When trigonal tellurium (space group P3₁21) (+1% uniaxial strain along [11-20]) is calculated with PBE+D3(BJ) (remark: without LO-TO splitting), the ω_max(Γ) is 127 cm^-1. In the lab, unstrained Te (P3221) shows a highest zone-centre phonon of 141 cm⁻¹ (Raman at room temperature).
When MoW₂O₉ (space group P4/mmm) is calculated with MACE-MPA-0 (machine-learned potential) (remark: without LO-TO splitting), the ω_max(Γ) is 818 cm^-1.
When Cu₂BaS₂ (space group I4/mmm) (-1% uniaxial strain along [100]) is calculated with PET-MAD-S 1.6 (machine-learned potential) (remark: without LO-TO splitting), the ω_max(Γ) is 299 cm^-1.
We ran MACE-MPA-0+D3(BJ) (machine-learned potential) on HgZnS2 (space group P63mc) (+1.6% uniaxial strain along [11-20]) (remark: without LO-TO splitting) and found that its ω_max(Γ) is 325 cm^-1.
When ordered GaP₀.₅Sb₀.₅ (space group P-4m2) is calculated with PET-MAD-S 1.6 (machine-learned potential) (remark: without LO-TO splitting), the ω_max(Γ) is 325 cm^-1.
We ran DFT (PBE) on ZnSnTe₂ (space group Cm) (remark: without LO-TO splitting) and found that its ω_max(Γ) is 167 cm^-1.
When AlInY₆N₈ (space group C2/m) is calculated with PET-MAD-S 1.6 (machine-learned potential) (remark: without LO-TO splitting), the ω_max(Γ) is 626 cm^-1.
When strontium digallide (SrGa₂) (space group P6/mmm) is calculated with rev-vdW-DF2 (remark: without LO-TO splitting), the ω_max(Γ) is 221 cm^-1.
When NiSi (space group Pmmn) (+3.6% biaxial strain in the (010) plane) is calculated with DFT (PBEsol) (remark: without LO-TO splitting), the ω_max(Γ) is 375 cm^-1. Experimentally, NiSi (Pnma) has a highest zone-centre phonon of 398 cm⁻¹ (film, Raman scattering at room temperature).
We ran non-SCC DFTB+LJ (tight binding) on a sheet of BN (-1.2% uniaxial strain along a shortest lattice vector) (remark: without LO-TO splitting) and found that its ω_max(Γ) is 1487 cm^-1.
We ran PBE+D3 on LiAuO (space group I4/mmm) (remark: without LO-TO splitting) and found that its ω_max(Γ) is 681 cm^-1.
We ran DFT (PBE) on cubic zinc sulphide (+0.5% biaxial strain in the (001) plane) (remark: without LO-TO splitting) and found that its ω_max(Γ) is 275 cm^-1. Experiment gives unstrained ZnS (F-43m) a highest zone-centre phonon of 277 cm⁻¹ (Raman scattering at room temperature).
When Al₃BAs₄ (space group P-43m) is calculated with DFT (PBE) (remark: without LO-TO splitting), the ω_max(Γ) is 511 cm^-1.
When PbCdSe₂ (space group P3m1) (on the lattice of CdHgSe2) is calculated with DFT (PBEsol) (remark: without LO-TO splitting), the ω_max(Γ) is 215 cm^-1.
When Ga5AlN6 (space group Cm) is calculated with PET-OMAD-S (machine-learned potential) (remark: without LO-TO splitting), the ω_max(Γ) is 718 cm^-1.
When In2Se (space group I4/mmm) (on the lattice of Ag2Se) is calculated with PBE+D3(BJ) (remark: without LO-TO splitting), the ω_max(Γ) is 193 cm^-1.